Calculated properties

GGA-PBEsol run on SnSi7 in P3m1 finished: density = 3.037 g/cm3, mean nearest-neighbour (NN) spacing = 2.382 angstrom, a-axis length = 3.913 angstrom, c-axis length = 13.00 angstrom, average Sn-site bond length (4 nearest neighbors) = 2.524 angstrom
GGA-PBEsol run on Ni3Al4 in C2/m, -2.4% axial strain along [100] at fixed cross-section finished: mean nearest-neighbour (NN) spacing = 2.373 angstrom, shortest Ni nearest-neighbour distance = 2.337 angstrom, first-shell Ni bond distance (max.) = 2.486 angstrom
r2SCAN+rVV10 run on CsCl-type LaCd in Pm-3m finished: DOS near EF (about ±0.2 eV) = 1.305 states/eV per atom, mean carrier speed at the Fermi energy = 3.032 10⁵ m/s, polycrystalline shear modulus in the Voigt-Reuss-Hill approximation = 19.96 GPa, Hill Young's modulus EH = 52.44 GPa, elastic stiffness constant C11 = 58.44 GPa, elastic stiffness constant C12 = 41.02 GPa
r²SCAN run on ordered Ca0.5Sr0.5O2 in I422 finished: volume = 13 Å3/atom
rigid-ion Morse (force field) run on cubic BaZrO3 in Pm-3m, -0.5% uniaxial strain along [111] finished: volume = 15 Å3/atom [measured: unstrained BaZrO3 (Pm-3m): volume = 14.73 Å³/atom (diffraction)]
GGA-PBE run on Y3In5N8 in Cmm2, -2.4% biaxial strain parallel to (001) finished: effective mass of electrons = 0.18 mₑ
GGA-PBE run on Hf5TaC4 in P3m1 finished: theoretical band-gap energy = 0.0 eV
MACE-MPA-0 (machine-learned potential) run on TaZrSi2 in R-3m, +2% biaxial strain in the (0001) plane, other dimensions held finished: wavenumber of the lowest-lying optical phonon at the Brillouin zone centre (negative if imaginary) = 126.1 cm^-1
GGA-PBEsol run on cristobalite-type BPO4 in I-4 finished: elastic stiffness constant C33 = 158.8 GPa, elastic stiffness constant C44 = 61.22 GPa, Voigt-Reuss-Hill Poisson ratio ν_VRH = 0.109, polycrystalline longitudinal sound velocity = 7.029 km s⁻¹, transverse acoustic velocity vT in polycrystalline form = 4.656 km s⁻¹, Debye temperature ΘD from the average sound velocity = 688.4 K
GFN1-xTB (tight binding) run on ordered Si0.5Ge0.5 in P-3m1, +2.4% (0001) biaxial strain, out-of-plane dimension fixed finished: elastic strain energy = 14.20 meV per atom, direction-averaged in-plane stress σip (positive for tension) = 3.807 GPa
PBE+D3(BJ) run on Mo2PSe2 in R-3m, at the lattice parameters of Mo2PTe2 finished: DOS near EF (about ±0.2 eV) = 0.805 states/eV per atom, near-EF spin polarization = 38.63 %, largest local magnetic moment (spin contribution) = 0.254 Bohr magnetons
GGA-PBE run on NaCoO2 in Pmmn finished: volume = 11 Å3/atom
GGA-PBEsol run on ZrNi5 in F-43m finished: theoretical band-gap energy = 0.0 eV [measured: band gap = 0 eV (AuBe5 type, a metal, no gap)]
vdW-DF-cx run on CdSn3O4 in Cm (remark: doubtful: it relaxed to a cell whose proportions differ from the given one's by over 8%) finished: theoretical min. direct gap = 0.970 eV
GFN1-xTB (tight binding) run on HfSi5C6 in P3m1 (remark: doubtful) finished: effective mass of electrons = 3.30 mₑ
GGA-PBE run on TiZrNTe2, two-dimensional (2D) nanosheet, biaxial strain ε∥ = +1.5% (remark: doubtful) finished: workfunction = 4.5 eV
LDA run on Mg2ZnO3 in P-3m1, -1.2% biaxial strain parallel to (0001) finished: elastic strain energy = 3.323 meV per atom, direction-averaged in-plane stress σip (positive for tension) = -4.867 GPa
MACE-MPA-0 (machine-learned potential) run on GaAl2B3P6 in P3m1 finished: K0 = 87 GPa
GGA-PBEsol run on TaNb2CN2 in P-6m2 finished: volume = 11 Å3/atom
GGA-PBEsol run on FeCo in P-6m2, at the lattice parameters of TiCo finished: DOS near EF (about ±0.2 eV) = 1.241 states/eV per atom, mean carrier speed at the Fermi energy = 2.605 10⁵ m/s, near-EF spin polarization = -69.97 %, largest local magnetic moment (spin contribution) = 2.784 Bohr magnetons [measured: unstrained FeCo (Pm-3m): ordered moment = 2.9 μB (for Fe, ordered alloy, neutron diffraction and magnetometer)]
MACE-MPA-0 (machine-learned potential) run on MgZn3S3Te in P3m1 finished: volume = 23 Å3/atom
PBE0 run on MgCd2ZnSe4 in P3m1 finished: theoretical band-gap energy = 2.7 eV
GGA-PBEsol run on ordered Cd0.75Zn0.25S in P-43m, -0.5% biaxial strain parallel to (001) finished: wavenumber of the lowest-lying optical phonon at the Brillouin zone centre (negative if imaginary) = 52.80 cm^-1
GGA-PBE run on δ-MoN in P63mc, +2% biaxial strain in the (0001) plane finished: volume = 10 Å3/atom [measured: unstrained MoN (P63mc): volume = 10.01 Å³/atom (diffraction)]
GGA-PBE run on Li2MnV3O8 in R3m, under 2 GPa finished: a-axis length = 5.771 angstrom, c-axis length = 14.71 angstrom, density = 4.105 g/cm3, mean nearest-neighbour (NN) spacing = 1.939 angstrom, shortest Li nearest-neighbour distance = 1.910 angstrom, first-shell Li bond distance (max.) = 2.092 angstrom
LDA run on MnZnTe2 in P-6m2 (remark: doubtful: it includes the strain energy of another functional's geometry) finished: formation energy from the elements = 0.2 eV atom⁻¹
LDA run on ordered Hf0.25Ti0.75O2 in Cmmm, +1% biaxial strain parallel to (001) finished: elastic strain energy = 2.629 meV per atom, direction-averaged in-plane stress σip (positive for tension) = 3.904 GPa
GGA-PBEsol run on GeSi2N4 in Imma, +1.6% (001) biaxial strain, out-of-plane dimension fixed finished: harmonic average of the effective mass of holes over crystal directions = 0.689 mₑ, elastic strain energy = 8.726 meV per atom, direction-averaged in-plane stress σip (positive for tension) = 9.805 GPa
GGA-PBEsol run on ordered In0.5Al0.5P in P-4m2, +0.8% axial strain in the [001] direction finished: mean transverse normal strain = -0.276 %
PBE+D3(BJ) run on HfTaSe4 in P2/m, -2.4% biaxial strain parallel to (100) finished: volume = 22 Å3/atom
GGA-PBEsol run on NaCl-type ScBi, +1% axial strain along [111] at fixed cross-section (remark: without LO-TO splitting) finished: highest-frequency Γ mode without LO–TO splitting = 195 cm^-1
PET-OMAD-S (machine-learned potential) run on cubic Ba2BiTaO6 in Fm-3m, -0.8% biaxial strain parallel to (001) finished: elastic strain energy = 1.926 meV per atom, direction-averaged in-plane stress σip (positive for tension) = -2.486 GPa